Simulation summary

| Compound | Space group | Case | Method | Remark | Result | measured |
|---|---|---|---|---|---|---|
| Sc3Hf2ZrFeTe2 | Amm2, No. 38 | - | DFT (PBE) | - | cell volume per atom 21.2 A^3/atom | - |
| LiSbTe2 | P-3m1, No. 164 | (11-20) surface, 8.5 Å film | r²SCAN+rVV10 | - | electron affinity χ 4.13 eV | - |
| Be3Ga | P-6m2, No. 187 | - | DFT (PBEsol) | doubtful | a 2.451 Å | - |
| PtCuAl4 | I422 | neutral Al-on-Pt antisite, 24-atom cell, from the pure elements | DFT (PBEsol) | doubtful: it includes the strain energy of another functional's geometry | formation energy E_f 2.38 eV | - |
| NiSi | - | (001)-oriented slab, about 8 Å thick, with Al for the outermost Si | DFT (PBE) | - | nearest-neighbor distance averaged over all atoms 2.284 Å; distance between the outermost atomic planes 7.151 Å; nearest-neighbour separation between a substitutional atom and the host film 2.331 Å | - |
| cubic CdS | F-43m, No. 216 | (110) surface, 6.3 Å film | DFT-LDA | - | electron affinity χ 4.52 eV | CdS (P63mc): electron affinity = 4.8 eV (single crystal, photoemission) |
| ZrCuSi2 | P4/nmm, No. 129 | - | r2SCAN meta-GGA | - | a 3.687 Å; unit-cell parameter c 9.103 Å | - |
| chalcopyrite-type ZnSnP2 | - | bismuth substitutional on tin, 1 in 8 | r2SCAN meta-GGA | - | a 5.671 Å; unit-cell parameter c 11.37 Å; ⟨d⟩ from the doped site to its 4 NNs 2.686 Å; change in average atomic volume 1.295 % | - |